DFT results

* ZnO in F-43m, biaxial ε_∥ = -1.5%, (110) plane: PET-OMat-S (machine-learned potential) energy relative to the unstrained cell 3.538 meV/atom, mean in-plane stress, positive in tension -3.081 GPa
* SrRuO₃ in Imma: DFT-r2SCAN energy of formation -2.1 eV/atom
* HfTi3Si4 in Pm, Pm order with 30% unlike pairs: DFT-PBEsol density of states within about 0.4 eV of the Fermi level 0.393 states/eV per atom
* B1 CdTe: DFT-PBE density of states within about 0.2 eV of the Fermi level 0.438 states/eV per atom, mean Fermi velocity 5.681 10⁵ m/s
* CoPd₃Cu₂Sn₆ in P-3m1: DFT-PBE energy of formation -0.2 eV/atom
* La2ScGaO6 in P4/mmm: DFT-PBEsol mean electron mass 0.62 m_e
* CdZn₂S₃ in P3m1, -3% [11-20] uniaxial strain: DFT-PBE energy relative to the unstrained cell 4.863 meV/atom, uniaxial stress, positive in tension -2.173 GPa
* ScNbZr2Cl6 in Amm2, at 1.5 GPa: rVV10 volume 22 Å³/atom
* Al2NAs in P3m1, on the lattice of Al2NP: DFT-r2SCAN density of states within about 0.4 eV of the Fermi level 0.199 states/eV per atom
* YbNb₂O₆ in P4/mmm: DFT-PBEsol energy of formation -3.0 eV/atom
* ScPb₂TaO₆ in Pmm2, biaxial ε_∥ = -1%, (001) plane: DFT-PBEsol (remark: without LO-TO splitting) top optical phonon 763 cm-1; vs measured: unstrained ScPb2TaO6 (Fm-3m): highest zone-centre phonon 823 cm⁻¹ (single crystal, Raman scattering)
* PtPdMn₄ in R-3m: PET-OMat-S (machine-learned potential) (remark: not the ground state) volume 15 Å³/atom
* cubic perovskite SrSnO₃: PBE+D3(BJ) computed band gap 1.0 eV; vs measured: SrSnO3 (Pnma): optical gap 3.88 eV (298 K, direct allowed transition, undoped, UV-visible absorption)
* WMoSe₂Te₂ in P-6m2: rev-vdW-DF2 (remark: doubtful) hole mass (harmonic mean over directions) 0.897 m_e
* HfWCSi in R3m, biaxial ε_∥ = -3%, (0001) plane: PET-OMAD-S (machine-learned potential) volume 14 Å³/atom
* Ta3VO10 in Pm, +2% uniaxial strain along [100]: DFT-r2SCAN volume 14 Å³/atom
* GaBN₂ in P3m1: MACE-MPA-0 (machine-learned potential) lowest optical phonon at the zone centre (negative if imaginary) 238.1 cm⁻¹
* lonsdaleite Ge, +1.6% [11-20] uniaxial strain: Tersoff (force field) volume 23 Å³/atom; vs measured: unstrained Ge (Fd-3m): volume 22.63 Å³/atom (298 K, diffraction)
* CuGaW₂O₈ in P2: PET-MAD-S 1.6 (machine-learned potential) bulk modulus 160 GPa
* PtNi₃Ge₂Si₂ in Pm, biaxial ε_∥ = +3.6%, (100) plane: DFT (LDA) density of states within about 0.2 eV of the Fermi level 0.376 states/eV per atom
* Li₂BiSbO₆ in R3, biaxial ε_∥ = -0.8%, (0001) plane: DFT (LDA) computed smallest direct gap 1.817 eV
* Mn₂AsPS₆, sheet: DFT-PBEsol largest spin moment on one atom 1.931 μB
* GaInSb2 in Ima2: DFT-PBEsol volume 32 Å³/atom
* YGa₂N₃ in Immm: DFT-PBE volume 12 Å³/atom
* CaPbHf₂O₆ in P4mm: MACE-MPA-0 (machine-learned potential) energy relative to the P4/mmm structure -31.01 meV/atom
* NbW₃S₈ in P6₃/mmc: DFT (LDA) density of states within about 0.4 eV of the Fermi level 0.251 states/eV per atom
* Ba2ZrTiO6 in P4/mmm, started as P4mm: rigid-ion Morse (force field) energy relative to the P4/mmm structure 0.00 meV/atom
* Hf4C3N in Cmmm, -1.5% uniaxial strain along [100]: PET-OMAD-S (machine-learned potential) energy relative to the unstrained cell 3.357 meV/atom, uniaxial stress, positive in tension -6.036 GPa
* BaCaTi₂O₆ in I-42m: MACE-MPA-0 (machine-learned potential) lowest optical phonon at the zone centre (negative if imaginary) -147.9 cm⁻¹
* ScBN₂ in R3m: DFT-PBE (remark: doubtful) hole mass (harmonic mean over directions) 2.975 m_e
* Ba₂OFCl in Cmme: DFT-PBEsol mean electron mass 0.49 m_e
* Mn₃Co₂O₅ in R-3m: MACE-MPA-0 (machine-learned potential) volume 11 Å³/atom